First-principles data

GeO5SiZn (Pcca, orthorhombic) was studied in r²SCAN, where its density equals 4.51 g/cc, its energy above the lowest-energy combination of other phases equals 91 meV per atom and its cohesion energy equals 5.18 eV per atom.
Within GGA-PBEsol, Al2Co3Zn (P4/mmm, tetragonal) is found to have a theoretical bandgap of 0.00 eV.
In2IrO5 (C2/c, monoclinic) was studied in r²SCAN, where its density equals 8.75 g/cc, its energy above the lowest-energy combination of other phases equals 118 meV per atom, its cohesion energy equals 4.66 eV per atom and its D(EF) equals 0.16 per eV per atom.
Within PBEsol+DMFT at 600 K with a fixed double counting, paramagnetic, Fe5GeSi4 (R-3m, rhombohedral) (double counting: fixed, bands: pbesol, kelvin: 600) is found to have a DMFT bandgap Eg in the PM phase of 0.0 eV, a DMFT mass enhancement of 1.35, a DMFT electronic specific heat coefficient per formula unit of 6.7 mJ/(mol K²), a DMFT long-time local moment along one axis in the paramagnetic state, maximum over sites of 0.13 Bohr magnetons and a maximum instantaneous local moment along a single axis (DMFT) of 1.60 Bohr magnetons.
Within r²SCAN, CoGaGe2 (P-3m1) is found to have a volume of 16.7 Å³ per atom.
Within r²SCAN, GdGaO2 (P21) (remark: the magnetic order is undecided) is found to have a magnetic moment per atom of 0.35 μ_B/atom.
Within r²SCAN, Na3Os2Sb5 (Pc, monoclinic) is found to have a heat of formation of -0.20 eV per atom.
O4V3 (I4_132, cubic) (element: Li) was studied in r²SCAN, where its avg. E_bind per interstitial Li atom equals 1.78 eV, its average open-circuit voltage (OCV) for Li insertion equals 1.78 V, its relative volume change on filling with lithium equals 1.8 %, its incorporated Li content x (atoms/f.u.) equals 0.75 and its energy above the convex hull of competing phases when fully loaded with lithium equals 28 meV per atom.
AlCa3DyO12Ti3 (Pc, monoclinic) was studied in B3LYP, where its density equals 4.83 g/cc.
Within r²SCAN, CaPd6S6Se2Ti (R-3, rhombohedral) is found to have a magnetic moment per atom of 0.00 μ_B/atom.
Within r²SCAN, HfMg4N4 (Pbam, orthorhombic) is found to have a density of 4.91 g/cc, an energy above the lowest-energy combination of other phases of 292 meV per atom and a cohesion energy of 4.56 eV per atom.
Sc4Si3 (I-43m) was studied in r²SCAN, where its heat of formation equals -0.55 eV per atom.
Within HSE06, BaCa2FeLaMnNb2O12 (Cc, monoclinic) is found to have an average altermagnetic spin splitting (HSE06) of 0.097 eV.
Within r²SCAN+U, F2NaO4SV (P2_1/m, monoclinic) is found to have a density of 2.83 g/cc and an energy above the lowest-energy combination of other phases of 44 meV per atom.
Within r²SCAN, AgAt2Li (P-42_1m, tetragonal) is found to have a density of 6.93 g/cc and an energy above the lowest-energy combination of other phases of 42 meV per atom.
The (10-13) facet of Bi2SeY2Zr (P6_3/mmc, hexagonal) was studied in r²SCAN, where its E_vac − EF equals 3.87 eV.
HfFeAs2 (P4/nmm) was studied in r²SCAN+rVV10 (remark: the magnetic order is undecided), where its largest local moment equals 2.79 Bohr magnetons, its magnetization equals 0.00 T, its absolute value of the spin polarization at EF equals 0.00 % and its energetic preference for ferromagnetism over the lowest-lying alternative ordering equals -1.2 meV per magnetic atom.
The (11-20) facet of Co4Fe3 (R-3, rhombohedral) was studied in r²SCAN, where its surface energy σ equals 2.80 J/m².
IrO2 (Pa-3) was studied in r²SCAN, where its volume equals 9.7 Å³ per atom. In experiments on IrO2 (P42/mnm), the volume is 10.68 Å³/atom (diffraction).
AlCdF7Sr (Pccn, orthorhombic) was studied in r²SCAN, where its volume equals 12.5 Å³ per atom.
CaFeLaNiO6 (Pc, monoclinic) was studied in r²SCAN+U, where its rigidity modulus equals 79 GPa and its elastic modulus (E) equals 205 GPa.
Within r²SCAN, Cr3NiSi4 (R3, rhombohedral) is found to have a rigidity modulus of 111 GPa and an elastic modulus (E) of 269 GPa.
B3Fe5Mn (Cmcm, orthorhombic) was studied in r²SCAN, where its heat of formation equals -0.24 eV per atom.
Heusler Co2FeSi was studied in r²SCAN, where its magnetic moment per atom equals 1.50 μ_B/atom. Experiment gives it a saturation moment per atom of 1.5 μB (L2_1 Heusler).
Within r²SCAN, Ga2MgO6Ti (P2/c, monoclinic) is found to have a density of 4.92 g/cc, an energy above the lowest-energy combination of other phases of 24 meV per atom and a cohesion energy of 5.56 eV per atom.
Within r²SCAN, NTaY (R-3m, rhombohedral) is found to have a heat of formation of -1.01 eV per atom.
Within PBEsol+DMFT at 600 K with a fixed double counting, LuRu2Si2 (I4/mmm, tetragonal) (double counting: fixed, kelvin: 600) is found to have a spectral weight on magnetic ions normalised to the total at the poorer edge of the DMFT energy gap, assigned 0 if there is no gap or a broad band sets it of 0.00 %.
La4Co5Ru (C2/m) (temperature: 1200) was studied in PET-OMat, by classical dynamics, where its mean linear thermal expansion coefficient from 300 to 1200 K by molecular dynamics with a universal interatomic potential equals 15.1 ×10⁻⁶ K⁻¹.
Within PBEsol+DMFT at 600 K, CrNb5O6 (P4/mmm, tetragonal) (double counting: following, bands: pbesol, kelvin: 600) is found to have a spectral weight on magnetic ions normalised to the total at the poorer edge of the DMFT energy gap, assigned 0 if there is no gap or a broad band sets it of 0.00 %.
KAsTeO6 (P312) was studied in r²SCAN+rVV10, where its volume equals 14.4 Å³ per atom.
AcAlNaNbO6 (R3, rhombohedral) was studied in HSE06, where its theoretical smallest direct gap equals 4.48 eV.
O7RuTi2 (Cm, monoclinic) was studied in r²SCAN+rVV10 (remark: the magnetic order is undecided), where its magnetic moment per atom equals 0.14 μ_B/atom.